Simulation summary

Crystal, Space group, System, Functional, Remark, Result, experiment
TbIrSi2, Immm, -1% uniaxial strain along [100], DFT (PBE), -, longest distance from Si to its first shell of neighbours 2.656 Å; mean transverse strain 0.296 %, -
GaBO2S, Ima2, shear strain of +3.6% between the [010] and [001] directions, DFT (PBEsol), -, electron effective mass 0.35 electron masses, -
tantalum(IV) sulfide, -, "nanosheet, ε_biax = -2% in plane", MS2, -, "density of states within about 0.2 eV of the Fermi level 0.718 states/eV per atom; energy relative to the unstrained cell 14.28 meV/atom; mean in-plane stress, positive in tension -3.644 N/m", -
ordered Sn0.375Ge0.625S0.5Se0.5, -, "nanosheet, ε_biax = +1% in plane", DFT (PBEsol), -, mean distance to the nearest neighbour 2.513 Å; height between the outermost atoms 8.135 Å; shortest distance from S to its first shell of neighbours 2.385 Å; longest distance from S to its first shell of neighbours 2.702 Å, -
TaRuAgCo, Pmmm, -, LDA (VWN), -, magnetic moment 0.17 μB per atom, -
MoVB2, I41md, -, SevenNet-0 (machine-learned potential), -, volume 9.8 Å³ per atom, -
MoSi2C3, P3m1, -, WC, -, formation energy 0.11 eV per atom, -
MnFePd6, P4/mmm, -, BLYP, doubtful: it includes the strain energy of another functional's geometry, formation energy -0.18 eV per atom, -
MoReS3Se, P3m1, +0.5% equibiaxial strain in (0001), rev-vdW-DF2, -, density of states within about 0.2 eV of the Fermi level 0.428 states/eV per atom, -
MnZnS2, Cm, +2% equibiaxial strain in (010), PET-OMat-S (machine-learned potential), -, volume 21.7 Å³ per atom, -
LiIrAl2, Fm-3m, -, DFT (PBEsol), -, density 7.759 g/cm³; mean distance to the nearest neighbour 2.601 Å; lattice constant a 6.006 Å; mean distance from the Al site to its 8 nearest neighbours 2.601 Å, a = 6.006 Å (diffraction)
ordered In0.5Ga0.5S0.5Te0.5, Pm, +0.8% equibiaxial strain in (001), AM05, -, hole mass (harmonic mean over directions) 1.454 m_e, -
Ba2SnPbO6, P4/mmm, -, DFT (r2SCAN), -, formation energy -2.17 eV per atom, -
Li2TaAsO6, R-3, -, DFT (PBE), -, shear modulus (Hill average) 112.4 GPa; Young's modulus (Hill average) 273.6 GPa; elastic constant C11 297.6 GPa; elastic constant C12 53.48 GPa; elastic constant C13 115.7 GPa, -
ordered ZrS1.75Se0.25, R3m, -, DFT-LDA, doubtful: it includes the strain energy of another functional's geometry, formation energy -1.60 eV per atom, -
chromium antimonide, P63/mmc, at 10 gigapascals, DFT (PBEsol), -, magnetic moment 1.20 μB per atom, -
WTi2VO8, Pmmm, -1% uniaxial deformation along [100], DFT (PBE), -, volume 10.8 Å³ per atom, -
berlinite aluminum orthophosphate, P3121, -, DFT (PBE), -, electron effective mass 0.51 electron masses, -
Zn3S2Se, P3m1, "+3.6% equibiaxial strain in (0001), other strain components zero", DFT (PBEsol), without LO-TO splitting, highest zone-center phonon 313 cm⁻¹, -
layered LiCoO2, R-3m, -, DFT (PBE), -, lattice constant a 2.849 Å; lattice constant c 14.03 Å; density 4.943 g/cm³; mean distance to the nearest neighbour 1.978 Å; shortest distance from Co to another atom 1.934 Å, "a = 2.817, c = 14.058 Å (HT, alpha-NaFeO2 type), density = 5.05 g/cm³ (layered rhombohedral)"
ordered W0.5Mo0.5O3, Pm, -1.2% uniaxial deformation along [010], rVV10, -, longest distance from Mo to its first shell of neighbours 2.148 Å; mean transverse strain 0.619 %, -
titanium mononitride, -, in the HfN lattice, DFT (PBEsol), -, mean distance to the nearest neighbour 2.251 Å; mean distance from the Ti site to its 6 nearest neighbours 2.251 Å, -
ordered GeSe0.8Te0.2, C2/m, at 1.5 gigapascals, DFT (PBEsol), -, volume 21.7 Å³ per atom, -
EuGa2S2Se2, Pm, "+3% equibiaxial strain in (001), other strain components zero", DFT (PBE), -, mean distance to the nearest neighbour 2.485 Å; shortest distance from Se to its first shell of neighbours 2.434 Å; longest distance from Se to its first shell of neighbours 2.485 Å, -